DFT results

RuOF3 (space group P42/mnm) by r2SCAN -> largest atomic moment 1.19 μB, magnetisation 0.00 T, lead of parallel spins over the best other order -235 meV per magnetic atom
Cr1 I4 Mn1 (space group P21212, #18) by r²SCAN+U+rVV10 -> largest atomic moment 4.57 μB, magnetisation 0.00 T, lead of parallel spins over the best other order -8.7 meV per magnetic atom
UN (space group R-3m) by r2SCAN -> largest atomic moment 1.55 μB, magnetisation 0.00 T, size of the spin polarisation at Fermi level 0.0 %, lead of parallel spins over the best other order -16 meV per magnetic atom [measured: UN (rocksalt, Fm-3m): ordered moment 0.75 μB (for U, neutron diffraction)]
Mn5PtGa2O12 (space group Immm) by r2SCAN (remark: the magnetic order is undecided) -> largest atomic moment 4.48 μB, magnetisation 0.53 T, size of the spin polarisation at Fermi level 100 %, lead of parallel spins over the best other order -2.3 meV per magnetic atom
Co1 Cu1 Mn2 Sb2 (space group I-42d, #122) by r2SCAN -> largest atomic moment 3.90 μB, magnetisation 0.90 T, size of the spin polarisation at Fermi level 71 %, lead of parallel spins over the best other order 134 meV per magnetic atom
Co1 Hf4 P1 (space group P321, #150) by r2SCAN -> largest atomic moment 0.74 μB, magnetisation 0.00 T, size of the spin polarisation at Fermi level 0.0 %, lead of parallel spins over the best other order -6 meV per magnetic atom
Fe2O3 (iron sesquioxide) (space group P21/m, #11) by r²SCAN+U -> largest atomic moment 3.91 μB, magnetisation 0.00 T, lead of parallel spins over the best other order -239 meV per magnetic atom [measured: Fe2O3 (hematite, R-3c): ordered moment 4.9 μB (for Fe, bulk); Fe2O3 (maghemite): saturation magnetisation 0.478 T (300 K)]
Cl1 Rh1 Te1 (space group P2/m, #10) by r²SCAN+rVV10 (remark: the magnetic order is undecided) -> largest atomic moment 0.45 μB, magnetisation 0.05 T, size of the spin polarisation at Fermi level 75 %, lead of parallel spins over the best other order 2.5 meV per magnetic atom
As2 Mn6 Sn4 Ti1 (space group P6/mmm, #191) by r2SCAN -> largest atomic moment 3.60 μB, magnetisation 0.00 T, size of the spin polarisation at Fermi level 0.0 %, lead of parallel spins over the best other order -29.2 meV per magnetic atom
Cr1 Mn1 Se2 (space group Pmc21, #26) by r²SCAN+rVV10 (remark: the magnetic order is undecided) -> largest atomic moment 4.22 μB, magnetisation 0.12 T, size of the spin polarisation at Fermi level 100 %, lead of parallel spins over the best other order -26 meV per magnetic atom
Ca1 Cs1 Cu3 F12 (space group R-3m, #166) by r2SCAN -> largest atomic moment 1.18 μB, magnetisation 0.00 T, lead of parallel spins over the best other order -106 meV per magnetic atom
Mn2BC2 (space group I4/mmm) by r2SCAN -> largest atomic moment 3.33 μB, magnetisation 0.00 T, size of the spin polarisation at Fermi level 0.0 %, lead of parallel spins over the best other order -204.5 meV per magnetic atom
CaNiSi2O6 clinopyroxene by r²SCAN+U -> largest atomic moment 1.73 μB, magnetisation 0.00 T, lead of parallel spins over the best other order -2 meV per magnetic atom
1T-MnSe2 (space group P-3m1) by r2SCAN (remark: the magnetic order is undecided) -> largest atomic moment 3.31 μB, magnetisation 0.53 T, size of the spin polarisation at Fermi level 98 %, lead of parallel spins over the best other order 4 meV per magnetic atom [measured: MnSe2 (P-3m1): saturation moment per atom 1.3 μB (monolayer, film, approximate, MBE-grown on GaSe-seeded GaAs); MnSe2 (cubic, Pa-3): ordered moment 5 μB (for Mn, 4.2 K)]
Co2 Mn3 Ni1 O8 (space group C2/m, #12) by r2SCAN (remark: the magnetic order is undecided) -> largest atomic moment 3.26 μB, magnetisation 0.57 T, size of the spin polarisation at Fermi level 100 %, lead of parallel spins over the best other order -109 meV per magnetic atom
Nd1 Ni1 O3 (space group Pnma, #62) by r2SCAN (remark: 4f moments left out) -> largest atomic moment 0.97 μB, magnetisation 0.21 T, size of the spin polarisation at Fermi level 100 %, lead of parallel spins over the best other order 16 meV per magnetic atom [measured: ordered moment 0.8 μB (perovskite, for Nd, 0.2 K, small-moment Nd site)]